Crystal	Space group	System	Functional	Remark	Result	lab value
ordered PtGe0.5Si0.5	P2_1/m, monoclinic	-	PBE	-	energy of formation -0.56 eV/atom	-
WN (tungsten mononitride)	P6_3/mmc, hexagonal	-	PBE	-	volume 10.2 Å³/atom	WN (P-6m2): volume 10.23 Å³/atom (diffraction)
ordered BaZr0.5Ti0.5O3	P4/mmm, tetragonal	P = 6 GPa	PBEsol	-	volume 13.2 Å³/atom	-
hexagonal perovskite rubidium nickel chloride	-	uniaxial [0001] strain of +2%	PBE0	-	largest spin moment on one atom 1.649 μB	unstrained RbNiCl3 (P63/mmc): ordered moment 1.3 μB (for Ni, extrapolated to 0 K, neutron diffraction)
HfSe4Si	Cmmm, orthorhombic	-	PBE	-	volume 23.8 Å³/atom	-
InGa2N3	P3m1	-2% biaxial strain in the (0001) plane	PBEsol	-	lattice constant a 3.226 Å; lattice constant c 16.39 Å; density 6.661 g/cm³; mean distance to the nearest neighbour 1.959 Å; shortest distance from Ga to its first shell of neighbours 1.916 Å; longest distance from Ga to its first shell of neighbours 1.970 Å	-
rock-salt cesium chloride	-	biaxial ε∥ = +1%, (001) plane	PBEsol	-	calculated smallest direct gap 4.858 eV	unstrained CsCl (Pm-3m): band gap 8.3 eV
Sc3AlN4	R-3m	+0.75% biaxial strain in the (10-10) plane	PET-MAD-S 1.6+D3(BJ) (machine-learned potential)	-	volume 10.5 Å³/atom	-
ordered Ga0.8Al0.2P	I-4, tetragonal	-	PBE+D3	-	volume 20.8 Å³/atom	-
sc arsenic	-	-	WC	-	volume 20.3 Å³/atom	As (R-3m): volume 21.53 Å³/atom (diffraction)
N3ScY2	P-3m1, trigonal	-	PBEsol	-	bulk modulus 181 GPa	-
tetragonal zirconium oxide	-	-	PET-MAD-S 1.6 (machine-learned potential)	-	volume 11.3 Å³/atom	volume 11.16 Å³/atom (diffraction)
PbTiO3 (lead titanium oxide)	R32, rhombohedral	-	GLLB-SC	-	calculated band gap 1.76 eV	-
Hf	Fm-3m	-	AM05	-	bulk modulus 114 GPa	Hf (hexagonal, P63/mmc): bulk modulus 110 GPa
MoS2Te2Ti	P-6m2, hexagonal	biaxial ε∥ = +1%, (0001) plane	rev-vdW-DF2	-	lattice constant a 3.341 Å; lattice constant c 13.49 Å; density 5.898 g/cm³; mean distance to the nearest neighbour 2.610 Å; shortest distance from Te to its first shell of neighbours 2.768 Å; longest distance from Te to its first shell of neighbours 2.768 Å	-
Ni4GeSi3	Amm2	-0.75% biaxial strain in the (001) plane	r2SCAN	-	calculated band gap 0.00 eV	-
Ag2Au3In2Sn2	Imm2, orthorhombic	biaxial ε∥ = -0.75%, (100) plane	TPSS	-	density of states within about 0.2 eV of the Fermi level 0.354 states/eV per atom	-
ordered CdS0.25Se0.25Te0.5	P3m1, trigonal	-	PET-OMat-S (machine-learned potential)	-	volume 32.0 Å³/atom	-
AsCuGe	F-43m, cubic	-	LDA	-	bulk modulus 104 GPa	-
AlTaO4 (aluminium tantalate)	I4_1md, tetragonal	biaxial ε∥ = +1.5%, (001) plane	PET-OMat-S (machine-learned potential)	-	energy relative to the unstrained cell 5.229 meV/atom; mean in-plane stress, positive in tension 5.174 GPa	-
CuBiNCl	R3m	-	LDA	without LO-TO splitting	top optical phonon 370 cm-1	-
Pb2HfZrO6	I4/m	-	PBE	-	energy of formation -2.53 eV/atom	-
C54 TiSi2	Fddd	+2.4% uniaxial strain along [010], other dimensions held	PBE	doubtful: the average over energy may be far from the value at the Fermi level itself, and can even change the other way	density of states within about 0.2 eV of the Fermi level 0.383 states/eV per atom	-
Cl6Mg2Zn	C2/m, monoclinic	-	PBE+D3(BJ)	-	mean distance from the Zn site to its 6 nearest neighbours 2.477 Å	-